Simulation summary

Task: estimate the DFT-HSE06 result for AgMg₂GaO₄ in I-42m (remark: without LO-TO splitting).
Answer: highest Γ-point phonon frequency 657 cm^-1

Q: What does DFT-HSE06 give for CoNiZn₂ in P4/mmm (remark: without LO-TO splitting)?
A: The highest Γ-point phonon frequency is 244 cm^-1.

Q: What does DFT-r2SCAN give for In₄Al₂P₃Sb₃ in P3m1 (uniaxial strain ε = -1.6% along [11-20]) (remark: without LO-TO splitting)?
A: The highest Γ-point phonon frequency is 427 cm^-1.

Task: estimate the DFT-HSE06 result for RbY₂TlS₄ in P-6m2 (remark: without LO-TO splitting).
Answer: highest Γ-point phonon frequency 313 cm^-1

Q: What does DFT (LDA) give for F in R-3m (under 1 GPa) (remark: without LO-TO splitting)?
A: The highest Γ-point phonon frequency is 987 cm^-1.

Task: estimate the PET-OMat-S (machine-learned potential) result for Sr₂Mg₂HfScAu₄ in C222 (lattice fixed to that of Sr₂Mg₂HfScPt₄) (remark: without LO-TO splitting).
Answer: highest Γ-point phonon frequency 297 cm^-1

Task: estimate the DFT-PBEsol result for Ba2O in P4/nmm (remark: without LO-TO splitting).
Answer: highest Γ-point phonon frequency 338 cm^-1

Q: What does DFT-PBEsol give for Rb2SnH6 in Fm-3m (remark: without LO-TO splitting)?
A: The highest Γ-point phonon frequency is 1520 cm^-1.

Task: estimate the PET-OMAD-S (machine-learned potential) result for Hf₂C in P-31m (lattice fixed to that of Nb₂C) (remark: without LO-TO splitting).
Answer: highest Γ-point phonon frequency 696 cm^-1

Q: What does rVV10 give for SnZnSe2 in R3m (at 2 GPa) (remark: without LO-TO splitting)?
A: The highest Γ-point phonon frequency is 232 cm^-1.

Q: What does DFT (LDA) give for Ti₂HgCl₄ in C2/m (under 0.5 GPa) (remark: without LO-TO splitting)?
A: The highest Γ-point phonon frequency is 425 cm^-1.

In experiments on NbTe2 (monoclinic distorted 1T, C2/m), the highest zone-centre phonon is 254.1 cm⁻¹ (Raman spectroscopy).
Task: estimate the optB88-vdW result for NbTe₂ in R3m (remark: without LO-TO splitting).
Answer: highest Γ-point phonon frequency 224 cm^-1

Q: What does PET-OMAD-S (machine-learned potential) give for TaMoPd2 in Cmmm (remark: without LO-TO splitting)?
A: The highest Γ-point phonon frequency is 212 cm^-1.

Task: estimate the DFT-PBEsol result for AuAgF₆ in P312 (remark: without LO-TO splitting).
Answer: highest Γ-point phonon frequency 563 cm^-1

Task: estimate the HISS result for IrIn₆ in P4/mmm (remark: without LO-TO splitting).
Answer: highest Γ-point phonon frequency 164 cm^-1

Task: estimate the DFT-PBEsol result for KC₂N₂Br in C2/m (remark: without LO-TO splitting).
Answer: highest Γ-point phonon frequency 2140 cm^-1

Task: estimate the DFT-PBEsol result for PtNi₂Ga in P4/mmm (remark: without LO-TO splitting).
Answer: highest Γ-point phonon frequency 256 cm^-1

Q: What does MACE-MPA-0 (machine-learned potential) give for SrYZn2Si2 in P-3m1 (remark: without LO-TO splitting)?
A: The highest Γ-point phonon frequency is 296 cm^-1.

Q: What does DFT (LDA) give for MgPt2Al in P4/mmm (remark: without LO-TO splitting)?
A: The highest Γ-point phonon frequency is 345 cm^-1.

Task: estimate the PET-MAD-S 1.6+D3(BJ) (machine-learned potential) result for Sn₃SeS₅ in P3m1 (+0.75% (0001) biaxial strain) (remark: without LO-TO splitting).
Answer: highest Γ-point phonon frequency 361 cm^-1

Task: estimate the optB86b-vdW result for TaPt₂ in I4/mmm (remark: without LO-TO splitting).
Answer: highest Γ-point phonon frequency 177 cm^-1

Task: estimate the PBEsol+D3 result for RbNaTe in P4/nmm (remark: without LO-TO splitting).
Answer: highest Γ-point phonon frequency 181 cm^-1

Task: estimate the MACE-MPA-0 (machine-learned potential) result for LaMn₂Sb₂ in P-3m1 (remark: without LO-TO splitting).
Answer: highest Γ-point phonon frequency 166 cm^-1

Q: What does DFT-r2SCAN give for VB₂ in R-3m (lattice fixed to that of WB₂) (remark: without LO-TO splitting)?
A: The highest Γ-point phonon frequency is 883 cm^-1.

Task: estimate the MACE-MPA-0 (machine-learned potential) result for RhRu in Pm-3m (lattice fixed to that of RhAl) (remark: without LO-TO splitting).
Answer: highest Γ-point phonon frequency 193 cm^-1

Q: What does DFT-r2SCAN give for ordered Hf₀.₅Zr₀.₅Ni₂B₂ in Cmmm (remark: without LO-TO splitting)?
A: The highest Γ-point phonon frequency is 691 cm^-1.

Q: What does DFT-HSE06 give for ZnTeO4 in P2/c (at 12 GPa) (remark: without LO-TO splitting)?
A: The highest Γ-point phonon frequency is 872 cm^-1.

Q: What does DFT-r2SCAN give for LiZn₂GaSe₄ in I-42m (remark: without LO-TO splitting)?
A: The highest Γ-point phonon frequency is 362 cm^-1.

Task: estimate the DFT-PBEsol result for Zr₂CoSi₂ in C2/m (uniaxial strain ε = -1% along [100]) (remark: without LO-TO splitting).
Answer: highest Γ-point phonon frequency 428 cm^-1

Task: estimate the DFT-PBEsol result for LaAlSn2 in P-3m1 (remark: without LO-TO splitting).
Answer: highest Γ-point phonon frequency 247 cm^-1

Task: estimate the DFT-r2SCAN result for CuMnAs in P4/nmm (-2% biaxial strain in the (001) plane) (remark: not the ground state; doubtful: it relaxed to a cell whose proportions differ from the given one's by over 8%; without LO-TO splitting).
Answer: highest Γ-point phonon frequency 211 cm^-1

Q: What does DFT-PBEsol give for Zn2TiPbO6 in R3 (remark: without LO-TO splitting)?
A: The highest Γ-point phonon frequency is 662 cm^-1.